Computed values

SCAN gives AgAl₇ intermetallic [P2/m] a V/N of 16.1 Å3/atom.
PBEsol gives La₂Ir₂Ni intermetallic [Immm] a density of states within about 0.2 eV of the Fermi energy of 0.511 states/eV per atom, a VRH shear modulus G of 26.58 GPa, an aggregate Young's modulus Y (VRH) of 74.44 GPa, a Drude ħω_p (rms average over x, y and z) of 3.091 eV, a ρ × λ (directional average) of 22.66 10⁻¹⁶ Ω m² and a νH of 0.400.
r2SCAN gives Zr2AgCu [P4mm] an E_form of -0.11 eV atom⁻¹.
SOGGA gives rock-salt ScS (-0.75% uniaxial deformation along [001]) a V/N of 16.8 Å3/atom. As measured, unstrained ScS (Fm-3m) has a volume of 17.23 Å³/atom (diffraction).
PET-OMAD-S (machine-learned potential) predicts that RbN₃ (rubidium nitride) [R3̄m] has an E_form of -0.24 eV atom⁻¹. In experiments on RbN3 (I4/mcm), the formation enthalpy is -0.29 kJ/mol.
GFN1-xTB (tight binding) gives MgZnGa4O8 [F-43m] a VRH shear modulus G of 37.76 GPa, an aggregate Young's modulus Y (VRH) of 100.2 GPa, a maximum zone-centre vibrational frequency of the computational cell of 522.5 cm⁻¹, a νH of 0.327, a polycrystalline P-wave velocity of 5.312 km/s and a shear sound speed (polycrystalline) of 2.695 km/s.
PET-OMAD-S+D3(BJ) (machine-learned potential) predicts that CsLaIn₂I₆ (cesium lanthanum indium iodide) [R3] has an E_form of -1.25 eV atom⁻¹.
LDA (VWN) gives WNbCSn [P6̄m2] a density of states within about 0.2 eV of the Fermi energy of 0.665 states/eV per atom.
PBEsol predicts that Sc₂TiN₃ (scandium titanium nitride) [Immm] (at the lattice parameters of Sc₂ZrN₃) has a density of states within about 0.2 eV of the Fermi energy of 0.266 states/eV per atom.
vdW-DF3-opt1 gives ordered Mg₀.₇₅Cd₀.₂₅O [P3m1] a hole conductivity effective mass (directional harmonic mean) of 1.157 m_e.
PET-OMat-S (machine-learned potential) gives Fe₂Pt₃Mn intermetallic [C2/m] (remark: not the ground state; without LO-TO splitting) a highest optical phonon frequency at Γ of 227 cm⁻¹.
r²SCAN+rVV10 predicts that NbRu₄Mo intermetallic [P6̄m2] has a calculated band gap of 0.00 eV.